| Compound | Symmetry | System | Theory | Remark | Result | experimental value |
|---|---|---|---|---|---|---|
| Ni12Ga7GeAs4 | P-6m2 | (22-41) surface plane, ISPIN = 1 | r2SCAN meta-GGA | - | surface formation energy 1.32 J m⁻² | - |
| SrFe4Si2P2 | P4/nmm | - | r2SCAN meta-GGA | - | largest atomic magnetic moment 2.76 μB; magnetization 0.00 T; magnitude of the spin polarisation P at the Fermi energy 0.00 %; energy of the lowest non-ferromagnetic order relative to the ferromagnetic state -99 meV per magnetic atom | - |
| Sr2Be3Sc2B2O11 | I-4m2 | - | r2SCAN meta-GGA | - | ρ_calc 3.94 g/cm³; decomposition energy (negative if stable) 170 meV/atom; cohesive energy Ec 6.38 eV per atom | - |
| ScMo2N3 | C2/c | - | r2SCAN meta-GGA | - | ρ_calc 7.40 g/cm³; decomposition energy (negative if stable) 14 meV/atom; cohesive energy Ec 6.02 eV per atom | - |
| Ti12Cr12C5 | F-43m | - | r2SCAN meta-GGA | - | largest atomic magnetic moment 2.89 μB; magnetization 0.40 T; magnitude of the spin polarisation P at the Fermi energy 4 % | - |
| Li3BaHoO4 | P21/m | - | r2SCAN meta-GGA | - | ρ_calc 5.74 g/cm³; decomposition energy (negative if stable) 17 meV/atom | - |
| Zn3InBi3 | P3 | - | r2SCAN+rVV10 | - | magnetization M 0.00 μ_B/atom | - |
| CaGdTiNbO6 | Cc | - | r2SCAN meta-GGA | - | ρ_calc 6.02 g/cm³; decomposition energy (negative if stable) 95 meV/atom; cohesive energy Ec 6.68 eV per atom; electronic density of states at the Fermi level N(EF) 0.19 per eV per atom | - |
| Nb3AlC | Cmcm | - | r2SCAN meta-GGA | - | mean atomic volume 15.1 Å3/atom | - |
| Al5BiP4 | Pmm2 | - | r2SCAN+rVV10 | - | formation energy from the elements -0.54 eV per atom | - |
| La2NiGa3 | P6/mmm | (20-21) surface plane, ISPIN = 1 | r2SCAN meta-GGA | - | electron work function 3.57 eV | - |
| Mg4Mn3Ga3 | Im-3 | - | r2SCAN meta-GGA | - | largest atomic magnetic moment 3.72 μB; magnetization 0.00 T; magnitude of the spin polarisation P at the Fermi energy 0.00 %; energy of the lowest non-ferromagnetic order relative to the ferromagnetic state -181 meV per magnetic atom | - |
| NaTlBr4 | P212121 | - | r2SCAN+rVV10 | - | shear modulus 6 GPa; elastic modulus 17 GPa | - |
| Cu2IrO4 | Fd-3m | - | r2SCAN meta-GGA | - | formation energy from the elements -0.45 eV per atom | - |
| Hf2MoO7 | P21/m | - | r2SCAN+rVV10 | - | magnetization M 0.00 μ_B/atom | - |
| CoScZrO5 | P-1 | - | r2SCAN+U | - | formation energy from the elements -3.03 eV per atom | - |
| Hf4N3 | R3m | (10-17) surface plane | r2SCAN meta-GGA | - | surface formation energy 1.87 J m⁻² | - |
| AgGaSnO2 | P2/m | - | r2SCAN+rVV10 | - | mean atomic volume 15.0 Å3/atom | - |
| Mg5CBi2 | P-3m1 | - | r2SCAN+rVV10 | - | mean atomic volume 24.9 Å3/atom | - |
| Ti3CuC2 MAX phase | - | - | r2SCAN meta-GGA | - | formation energy from the elements -0.67 eV per atom | - |
| ZnInPTe | P3m1 | light: sun, lifetime: 1, gap: HSE06, bands: semilocal | AMSET (on r2SCAN's bands) | - | electron mobility in the cell 1100.0 cm²/Vs; hole drift mobility in the PV cell 165.8 cm²/Vs | - |
| Li2IrTeSe5 | P21/c | - | HSE06 hybrid DFT | - | magnetization M 0.11 μ_B/atom | - |
| LaMoN3 | Pna21 | - | r2SCAN meta-GGA | - | formation energy from the elements -1.00 eV per atom | - |
| Fe2W3O12 | Pc | - | r2SCAN+U | - | ρ_calc 6.01 g/cm³; decomposition energy (negative if stable) 57 meV/atom | Fe2W3O12 (tetragonal): density = 7150 kg/m³ |
| NaBiCu2F8 | I422 | - | r2SCAN+U | - | formation energy from the elements -2.34 eV per atom | - |
| Sc4NbS8 | R-3m | - | r2SCAN meta-GGA | - | shear modulus 45 GPa; elastic modulus 110 GPa | - |
| CrSBr | P-3m1 | - | r2SCAN+rVV10 | the magnetic order is undecided | magnetization M 1.00 μ_B/atom | CrSBr (orthorhombic layered van der Waals, Pmmn): saturation moment per atom = 0.9167 μB (single crystal, in a saturating field, magnetization) |
| AlWO5 | P-421m | - | r2SCAN+rVV10 | - | ρ_calc 6.03 g/cm³; decomposition energy (negative if stable) 108 meV/atom; cohesive energy Ec 6.20 eV per atom; electronic density of states at the Fermi level N(EF) 0.21 per eV per atom | - |
| CsMnIO6 | P21/m | - | r2SCAN+U | - | shear modulus 72 GPa; elastic modulus 175 GPa | - |
| MoSi2O7 | I212121 | - | r2SCAN+rVV10 | - | formation energy from the elements -2.60 eV per atom | - |
| Nb2OTe2 | C2/m | - | r2SCAN+rVV10 | - | mean atomic volume 21.9 Å3/atom | - |
| Ti3MnN | Pm-3m | - | r2SCAN meta-GGA | - | formation energy from the elements -0.89 eV per atom | - |